* Heusler Pd2ZrIn: PET-OMATPES (a learned potential that was trained on r2SCAN), at its own relaxed structure and not DFT's volume per atom 17.9 Å3/atom
* iseite (Mn2Mo3O8): GGA-PBEsol volume per atom 11.1 Å3/atom; vs experiment: volume = 11.50 Å³/atom (diffraction)